Calculated properties

When Sc2Ba3O5Cl2 (space group #139) is calculated with AMSET (on r2SCAN's bands), the electron mobility in the photodiode is 26.9 cm²/Vs and the μh (photodiode) is 3.5 cm²/Vs.
When the (10-10) surface of Nb4GaC2 (space group P63/mmc) is calculated with r2SCAN, the surface energy per unit area is 2.39 J m⁻².
We ran r2SCAN on CrIn3Mg2S8 (space group #166) and found that its volume is 21.6 Å^3/atom.
When AlInSb2 (space group #115) is calculated with HSEsol, the volume is 31.2 Å^3/atom.
When Cu3ZnV4O14 (space group P1) (temperature: 100) is calculated with r2SCAN+U, the relative weight of four-phonon processes in the scattering of heat-conducting phonons at 100 K (r2SCAN+U Boltzmann transport) is 20.3 % and the Λ50 (r2SCAN+U phonon BTE, 100 K) is 48.5 nm.
When CuCaAs (space group #194) is calculated with r2SCAN, the elastic shear modulus is 50 GPa and the modulus of elasticity is 121 GPa.
We ran r2SCAN+U on Li4Mn3FeB4O12 (space group #1) and found that its heat of formation is -2.39 eV per atom.
When Ta2ZrN (space group #129) is calculated with r2SCAN, the net magnetization is 0.00 μB/atom.
We ran Boltzmann equation in PET-OMat, on a structure that the potential relaxed and DFT didn't on NiHfBr6 (space group R3) (temperature: 300) and found that its mean relative phonon linewidth at 300 K (BTE, machine-learning potential) is 5.09 %, its coherence fraction κC/κL at 300 K (MLIP, BTE) is 7.27 %, its τ_4ph⁻¹/τ_tot⁻¹ for heat-carrying phonons at T = 300 K (machine-learned potential, Boltzmann equation) is 11.3 % and its mean free path above which phonons carry half of the heat at 300 K (Boltzmann transport, machine-learned potential) is 30.7 nm.
We ran strained cells' stresses (r2SCAN) on AlGa2Te3 (space group #12) (temperature: 600, bands: hse06, carriers: holes, doping: 19) and found that its longitudinal elastic modulus (AMSET input) is 28 GPa.
When Co3ZrB2 (space group #191) is calculated with r2SCAN+rVV10, the spectral bandwidth of optical hyperbolicity is 0.00 eV, the C* value in CIELAB colour space is 4, the CIE 1976 lightness (L*) is 79, the a* (CIE 1976 L*a*b*) is 3, the b* color value (+ yellow, − blue) is 3 and the smallest eigenvalue of the plasma frequency tensor is 2.96 eV.
We ran r2SCAN on palmierite-type Nb2Ba3O8(01-12) and found that its surface energy per unit area is 0.66 J m⁻².
We ran HSE06 on MgSb2Te4 (space group #166) and found that its calculated E_gap is 0.60 eV.
We ran PBEsol on BiSr3N (space group #221) (temperature: 300) and found that its phonon contribution to the thermal conductivity along c at 300 K (Peierls–Boltzmann equation, GGA-PBEsol) is 2.92 W m-1 K-1.
When In3ZnAsSe4 (space group #1) is calculated with Boltzmann equation in r2SCAN, the proportion of the phonon thermal conductivity due to interband tunnelling at 300 K in r2SCAN is 1.29 %, the max-to-min anisotropy ratio of the phonon thermal conductivity at 300 K from r²SCAN BTE calculations is 1.24, the lowest directional κL at 300 K (r2SCAN, phonon BTE) is 4.69 W m-1 K-1, the mean relative phonon linewidth at 300 K (r2SCAN) is 1.0 % and the directionally averaged lattice thermal conductivity κL at 300 K from the r2SCAN phonon BTE is 5.26 W m-1 K-1.
We ran r2SCAN with the gap of HSE06, with independent particles on Sb2S3 (space group Pnma) and found that its highest principal refractive index n_max (λ → ∞) is 3.78 and its single-oscillator energy E0 is 3.6 eV.
When thortveitite-type YPS is calculated with r2SCAN, the volume is 13.0 Å^3/atom. Measurements on it find a volume of 12.91 Å³/atom (100 K, diffraction).
When Zr4GeSi3 (space group #11) is calculated with first-order quasi-harmonic phonons in HSE06 (with r2SCAN's k-mesh correction), the HSE06 volume at 300 K including vibrational effects is 17.91 Å^3/atom and the absolute ratio of negative- to positive-Grüneisen mode contributions to thermal expansion at 300 K (HSE06) is 0.00 %.
We ran r2SCAN, on the structure from B3LYP, of the electrons alone, at long wavelengths on tetragonal dicopper sulfide and found that its refractive index n (r2SCAN) is 3.371 and its birefringence calculated with r²SCAN is 0.076.
We ran AMSET without the carriers' screening of phonons (r2SCAN's bands fitted to HSE06's, with spin-orbit coupling) on GaMg2AgS4 (space group #31) (temperature: 600, bands: hse06, carriers: holes, doping: 19) and found that its p-type Seebeck coefficient S (10¹⁹ cm⁻³, 600 K, AMSET) is 589 μV/K, its AMSET power factor S²σ at optimal hole doping at 600 K is 3.1 μW/(cm K²), its maximum p-type power factor along the best axis at 600 K from AMSET is 4.0 μW/(cm K²), its thermoelectric power factor (PF) anisotropy ratio, best/worst axis, with hole doping optimized for the best axis (AMSET, T = 600 K) is 2.4 and its maximum p-type thermoelectric figure of merit at 600 K (assumed κL) is 0.17.
We ran r2SCAN+rVV10 on HfGe2O6 (space group #162) and found that its density is 7.54 g cm⁻³, its energy above the lowest-energy combination of other phases is 33 meV atom⁻¹ and its atomisation energy per atom is 6.07 eV per atom.
We ran r2SCAN+rVV10 on TiHf3O8(112) (space group #121) and found that its surface energy per unit area is 1.68 J m⁻².
When Al4GdCa(311) (space group #216) is calculated with r2SCAN, the surface energy per unit area is 1.14 J m⁻².
When Ta3Te2 (space group #139) is calculated with rev-vdW-DF2, the heat of formation is -0.23 eV per atom.
We ran r2SCAN on Sm6OsO12 (space group R-3) and found that its density is 7.72 g cm⁻³ and its energy above the lowest-energy combination of other phases is -3 meV atom⁻¹.
When Ga4Sb3As (space group #121) is calculated with r2SCAN, of the electrons alone, at long wavelengths, the birefringence magnitude is 0.015 and the real part of the refractive index is 3.813.
We ran HSE06 on BeCd4Te5 (space group #82) and found that its calculated E_gap is 1.98 eV.
We ran r2SCAN on Tc2Fe3Al3 (space group Immm) and found that its calculated E_gap is 0.00 eV.
We ran a device simulation on DFT inputs on SnHgNa2Se4 (space group #82) (wavelength: 470, thickness: 500, diameter: 20, bias: 1.2, gap: HSE06, bands: semilocal, electron mobility: 150) (remark: with an input set by hand) and found that its electron mobility in the photodiode is 150.0 cm²/Vs.
When ZrSc5N4 (space group #12) is calculated with r2SCAN, the heat of formation is -1.69 eV per atom.
When In2PdS4 (space group #87) (temperature: 300) is calculated with Boltzmann equation in PET-MAD, on a structure that the potential relaxed and DFT didn't, the MLIP-BTE ⟨κ_lat⟩ at 300 K is 7.24 W m-1 K-1, the maximum directional lattice thermal conductivity κ_lat at T = 300 K (BTE with MLIP force constants) is 7.64 W m-1 K-1, the lattice contribution to the thermal conductivity at 300 K, minimized over direction (Boltzmann equation, ML interatomic potential) is 7.05 W m-1 K-1, the κL,max/κL,min at 300 K (MLIP, BTE) is 1.08, the directionally averaged lattice thermal conductivity κL of the isotopically pure crystal at 300 K from the phonon BTE with an ML potential is 7.32 W m-1 K-1 and the mean relative phonon linewidth at 300 K (BTE, machine-learning potential) is 1.09 %.
When LaTaO4 (space group Cmc21) is calculated with r2SCAN, the heat of formation is -3.52 eV per atom.